Simulation summary

| compound | symmetry | system | functional | remark | result | experiment |
|---|---|---|---|---|---|---|
| Li$_6$Zr$_2$O$_7$ (lithium zirconium oxide) | C2/c | - | HSE06 hybrid DFT | - | computed E$_{gap}$ 5.70 eV | - |
| PbBi$_4$S$_7$ (lead bismuth sulfide) | Cm | - | HSE06 hybrid DFT | - | computed smallest direct gap 1.49 eV; computed E$_g$^SOC 0.76 eV | - |
| Zr$_2$TiN (zirconium titanium nitride) | Immm | (105) face | r2SCAN meta-GGA | - | γ$_{surf}$ 1.90 J/m2 | - |
| Os$_7$B$_3$ (osmium boride) | P6$_3$mc | - | r2SCAN meta-GGA | - | shear modulus 109 GPa; elastic modulus (E) 298 GPa | - |
| beta-NiC$_2$O$_4$ | - | - | r2SCAN+rVV10 | - | formation energy per atom -1.25 eV atom⁻¹ | formation enthalpy = -855.1 kJ/mol, or -1.266 eV/atom (powder) |
| Ti3PtN | R-3c | (01-12) surface | r2SCAN meta-GGA | - | γ$_{surf}$ 2.31 J/m2 | - |
| Sr$_2$Fe$_2$O$_5$ (strontium iron oxide) | Fmmm | - | r2SCAN meta-GGA | - | largest site-resolved magnetic moment 3.73 μ_B; magnetisation μ$_{0M}$ 0.00 T; magnetic energy difference ΔE = E$_{other}$ − E$_{FM}$ (lowest-energy other order) -216 meV per magnetic atom | Sr2Fe2O5 (Pnma): ordered moment = 4.5 μB (for Fe, 77 K) |
| CsSbO$_2$ | C2/c | - | r2SCAN meta-GGA | - | formation energy per atom -1.63 eV atom⁻¹ | - |
| Pd5Al2Si | Pbam | - | DFT-LDA | - | volume per atom 13.7 A^3/atom | - |
| MgPt$_3$O$_6$ (magnesium platinum oxide) | Cmmm | - | r2SCAN meta-GGA | - | density ρ 10.46 g/cm^3; signed distance to the hull of all other phases (positive above) -42 meV atom⁻¹; crystal binding energy relative to isolated atoms 4.71 eV atom⁻¹ | - |
| Zn$_{18}$NiW$_{17}$N$_{36}$ (zinc nickel tungsten nitride) | P3m1 | (0001) face, NM calculation | r2SCAN meta-GGA | may be polar | γ$_{surf}$ 1.64 J/m2 | - |
| In6WO12 | R-3 | - | r2SCAN+rVV10 | - | density ρ 7.62 g/cm^3; signed distance to the hull of all other phases (positive above) 3 meV atom⁻¹; crystal binding energy relative to isolated atoms 5.08 eV atom⁻¹ | - |